compound	space group	case	functional	remark	result	measured
TiTaMoCo(110)	F-43m	4.3 Å thick layer	EAM (force field)	-	surface formation energy 1.80 J m⁻²	-
NiAuIn4(101)	P4/mmm	7.3 Å thick layer	HSE12	doubtful: it includes the strain energy of another functional's geometry	surface formation energy 0.82 J m⁻²	-
PdAu2Sn3	R-3c	-	DFT-PBEsol	-	N(E) within ~0.4 eV of EF 0.372 states/eV per atom	-
CsMgBi(100)	P4/nmm	10.0 Å thick layer	DFT-PBEsol	-	calculated Eg (direct) 0.627 eV	-
Zn8SSe7	Cm	neutral S on the Se site (site 5 of 5), 32-atom simulation cell, with respect to the elemental phases	vdW-DF2	doubtful: it includes the strain energy of another functional's geometry	E_f -0.88 eV	-
Pb4SnS5	C2/m	-	HISS+SOC	-	calculated bandgap 0.30 eV	Pb0.8Sn0.2S (alloy, Pnma): band gap = 1.22 eV (295 K, diffuse reflectance)
Mg2Rh2Si(100)	P4/mbm	6.1 Å thick layer	DFT-PBEsol	-	N(E) within ~0.2 eV of EF 0.646 states/eV per atom	-
KRhTe2	R-3m	-	DFT-HSE06	-	calculated largest gap near EF 0.995 eV; calculated E_gap (HOMO-LUMO) 0.995 eV	-
TiV2NbO8	Cmm2	Re substituting for Nb, 1 in 4	DFT-r2SCAN	doubtful	substitution energy E_sub 4.19 eV	-
AlB2P2As(100)	I-4m2	6.9 Å thick layer	PET-OMAD-S+D3(BJ) (machine-learned potential)	-	surface formation energy 1.61 J m⁻²	-
CaPt6B2(10-11)	P6/mmm	14.4 Å thick layer	PET-OMat-S (machine-learned potential)	-	surface formation energy 1.47 J m⁻²	-
TaN	I41md	-	DFT-r2SCAN	-	ΔEf -1.30 eV per atom	TaN (hexagonal): formation enthalpy = -251 kJ/mol (298 K)
SrPtGa3(100)	Cmcm	12.6 Å thick layer	r2SCAN+SOC	-	workfunction 3.91 eV	-
rock-salt SnAs(110)	-	16.2 Å thick layer	DFT-r2SCAN	-	N(E) within ~0.2 eV of EF 0.381 states/eV per atom	-
Au5In3	Cmcm	neutral H in an interstitial position, 32-site supercell, μ_Au at the Au-rich limit	DFT-PBEsol	-	E_f 0.43 eV	-
Sc2TeSe(10-10)	R-3m	11.4 Å thick layer	HISS	-	N(E) within ~0.2 eV of EF 0.500 states/eV per atom	-
low-temperature orthorhombic NaCN(001)	Pmmn	14.6 Å thick layer	HISS	doubtful: it includes the strain energy of another functional's geometry	surface formation energy 0.45 J m⁻²	-
MgTlO6I	P312	neutral He in an interstitial position, 27-atom supercell	DFT-PBEsol	-	calculated largest gap near EF 0.462 eV; calculated E_gap (HOMO-LUMO) 0.462 eV	-
SrMgSe2	R-3m	-	DFT-PBEsol	-	volume per atom 24.7 Å3/atom	-
ScIn3GaN5	R3m	Sn substitutional on In (site 1 of 3), 1 out of 9	HLE17	-	calculated largest gap near EF 0.749 eV; calculated E_gap (HOMO-LUMO) 0.000 eV	-
Ni2Al9	P21/c	-	r2SCAN+rVV10	-	N(E) within ~0.4 eV of EF 0.312 states/eV per atom	-
suredaite (PbSnS3)	-	(010)-oriented surface, 3.9 Å thick layer	DFT-r2SCAN	-	calculated bandgap 2.92 eV	bulk PbSnS3 (orthorhombic, Pnma): band gap = 1.05 eV
K2CuPbN6O12	Fmmm	-	DFT-PBEsol	-	near-EF spin polarization -41.37 %; largest single-site spin moment (m_max) 0.446 μB	-
L12 NbRu3	Pm-3m	Cr substitutional on Ru, 1 out of 24	DFT-r2SCAN	doubtful	net μ_spin per cell 2.212 μB	-